Calculations on HfSSe (space group P3m1, No. 156) (P = 8 GPa) with rVV10 yield a volume per atom of 21.1 Å³/atom.
With SOGGA, we obtain for titanium tin sulfide (TiSnS4) (space group P222_1, No. 17) an electron band mass of 0.66 m0.
Measurements on Cu2Te (phase not stated) find an optical gap of 1.08 eV. With HSEsol, we obtain for cuprous telluride (space group P6_3/mmc, No. 194) a theoretical E_g of 0.22 eV.
With DD-r2SCANH, we obtain for K2TiTeO6 (space group Fm-3m, No. 225) a theoretical E_g of 3.49 eV.
Calculations on cobalt platinum palladium silicide (Co2PtPdSi2) (space group P4mm, No. 99) (+1.5% [110] uniaxial strain) with HSE06 yield a lowest zone-centre optic mode frequency (negative when imaginary) of 97.33 cm-1.
Calculations on the Pd-Al-In compound Pd9AlIn2 (space group Immm, No. 71) with PET-MAD-S 1.6 (machine-learned potential) (remark: without LO-TO splitting) yield a maximum zone-center phonon frequency (no LO-TO splitting) of 235 cm-1.
Calculations on iron copper sulfide (FeCu4S4) (space group I-42m, No. 121) (+1% [001] uniaxial strain) with HSE06 yield a theoretical E_g of 0.00 eV.
Calculations on copper silicide (Cu7Si) (space group Fm-3m, No. 225) (-1% [110] uniaxial strain) with r2SCAN+rVV10 yield a volume per atom of 11.3 Å³/atom.
With PBEsol, we obtain for magnesium gallium tin oxide (MgGa2SnO6) (space group R3, No. 146) a lowest zone-centre optic mode frequency (negative when imaginary) of 156.5 cm-1, an average ε_∞ of 4.279, a direction-averaged n(0) of 2.069 and a birefringence (n_e − n_o) of -0.036.
With r2SCAN, we obtain for SnHfO3 (space group P21/m) an electron band mass of 1.03 m0.
With SevenNet-0 (machine-learned potential), we obtain for the Y-Sc-Cu-Ga compound YScCu2Ga2 (space group P-3m1, No. 164) a bulk modulus K of 81 GPa.
Calculations on the Ag-Cd compound Ag3Cd (space group Pm-3m, No. 221) (lattice fixed to that of Ag3In) with r2SCAN yield a density of states within about 0.2 eV of the Fermi energy of 0.267 states/eV per atom and an average v_F of 13.24 10⁵ m/s.
With r2SCAN, we obtain for Cu2MgSnS2Se2 (space group C2, No. 5) an average nearest-neighbor distance at the 4-coordinate Mg site of 2.520 Å.
Calculations on ordered Mg0.5Zn0.5S (space group Pna2_1, No. 33) ((001) biaxial strain, ε = +0.5%) with r2SCAN (remark: without LO-TO splitting) yield a maximum zone-center phonon frequency (no LO-TO splitting) of 360 cm-1.
As measured, Ga2Te5 (I4/m) has a smallest direct gap of 1.36 eV (film, optical absorption corrected for scattering). With PBEsol, we obtain for digallium pentatelluride (space group I4/m, No. 87) (uniaxial ε_[001] = +2.4%, ε_⊥ = 0) a theoretical E_g of 0.75 eV.
Calculations on the Rh-In compound RhIn2 (space group P4/mmm, No. 123) with PBEsol yield a density of states within about 0.2 eV of the Fermi energy of 0.486 states/eV per atom, an average v_F of 7.191 10⁵ m/s, a Voigt–Reuss–Hill shear modulus of 48.16 GPa, a VRH Young's modulus of 126.1 GPa, an elastic stiffness coefficient c11 of 192.7 GPa and an elastic stiffness coefficient c12 of 38.69 GPa.
With r2SCAN+D3(BJ)-ATM, we obtain for MgCdZn2Se2S2 (space group C2, No. 5) a volume per atom of 23.0 Å³/atom.
Calculations on cadmium magnesium oxide (CdMg2O3) (space group P-3m1, No. 164) with HSE06 yield a theoretical smallest valence-to-conduction band gap at the same k-point of 3.774 eV.
Calculations on the Au-Pt-Zn compound AuPt2Zn (space group I-4m2, No. 119) with HSE06 yield a theoretical E_g of 0.00 eV.
With HSE06, we obtain for Zr4AgCu (space group Cmmm) a volume per atom of 20.5 Å³/atom.
Calculations on ZnBiI (space group Cmcm) (+0.8% uniaxial strain along [001]) with HSE06+D3(BJ) yield a theoretical smallest valence-to-conduction band gap at the same k-point of 0.485 eV.
Calculations on ordered HgS0.5Se0.5 (space group I-42d, No. 122) with PBEsol yield a formation energy per atom of -0.20 eV atom⁻¹.
With r2SCAN, we obtain for the Ti-Hf-Al compound Ti6HfAl (space group P-6m2, No. 187) a volume per atom of 17.7 Å³/atom.
With r2SCAN, we obtain for Ti2RuZn (space group P4/mmm) (-1% uniaxial strain along [001]) an average transverse strain of 0.305 %.